Formula, Space group, Case, Method, Remark, Calculated energy band gap [eV], measured
BaZnBO3F, "P-6, No. 174", -, r2SCAN0, -, 6.5, optical gap 5.56 eV (UV cut-off)
RuBr3, C2/m, -, WC, -, 0.0, -
RbBaAs, "P6_3/mmc, No. 194", -, sX-LDA, -, 0.8, -
VPtAl, "F-43m, No. 216", -, DFT (LDA), -, 0.0, -
Sr3InO, "Pm-3m, No. 221", (001) in-plane biaxial strain of -1%, hybrid DFT (HSE06), -, 0.0, -
Ca2Zr3O8, "C2/m, No. 12", -, PBE0, -, 6.2, -
SrMg2N2, "P-3m1, No. 164", (0001) in-plane biaxial strain of +2%, DFT (PBEsol), -, 1.7, -
Rb3Cr3Se2S4, "P1, No. 1", -, hybrid DFT (HSE06), -, 2.2, -
TaV3C2N2, "P3m1, No. 156", -, hybrid DFT (HSE06), -, 0.0, -
CsNaS, "P4_2/mmc, No. 131", -, M08-SO, -, 3.3, -
CsMgZn3Sb3, Pmm2, -, hybrid DFT (HSE06), -, 0.0, -
Be4Se3O, "P-43m, No. 215", -, r2SCAN-L, -, 2.0, -
LiAu2Sn, "Fm-3m, No. 225", -, hybrid DFT (HSE06), -, 0.0, -
SrCdCu4O6, Pmm2, "+3.6% biaxial strain in the (001) plane, other dimensions held", DFT (PBEsol), -, 0.0, -
Ta5Pd, "Cmmm, No. 65", -, rev-vdW-DF2, -, 0.0, -
Gd3ScO, "Pm-3m, No. 221", under 1.5 GPa pressure, WC, not the ground state, 0.0, -
zincblende AlAs, -, (110) in-plane biaxial strain of -0.75%, HISS, -, 2.3, "unstrained AlAs (cubic, F-43m): band gap 2.16 eV (indirect)"
CdZn2SeTeS, "Cm, No. 8", -, hybrid DFT (HSE06), -, 1.4, -
Cu2HgBrCl2I, "P1, No. 1", (001) in-plane biaxial strain of -0.8%, optB88-vdW, -, 0.4, -
TiMoRu2, "Cmcm, No. 63", constrained to the TiTaRu2 lattice, DFT (LDA), -, 0.0, -
SrCdAgSn2, "I-4m2, No. 119", -, DFT (PBEsol), -, 0.0, -
ordered Sn0.5Ge0.5O, "P4/nmm, No. 129", +2% axial strain in the [100] direction, DFT (LDA), -, 0.5, -
Ta3W, "P2/m, No. 10", -, M06-SX, -, 0.0, -
Mg2PdAuAl, C2/c, -, DFT (r2SCAN), -, 0.0, -
ordered CoAsSe0.25S0.75, "R3, No. 146", -, hybrid DFT (HSE06), -, 1.7, -
Hf2ZrCN2, "P3m1, No. 156", -, HSE12s, -, 0.0, -
RbScO2, "I-42d, No. 122", under 3 GPa pressure, LDA (VWN), -, 3.7, -
TiTa2Mo6, "P-31m, No. 162", -, LAK, -, 0.0, -
HgZn5Se6, "P3m1, No. 156", -, DFT (PBEsol), -, 0.3, -
ordered Sc0.5Al0.5N, "Cm, No. 8", constrained to the ScGaN2 lattice, HISS, -, 4.4, -
Ga3SbAs2, "I-4m2, No. 119", -, r2SCANh, -, 0.9, -
Pd4Si, Cmmm, -, WC, -, 0.0, -